First-principles data

Cu3Au-type MnPd3
functional: r²SCAN
atomic volume: 15 Å3/atom
expt.: MnPd3 (I4/mmm): volume 14.83 Å³/atom (diffraction)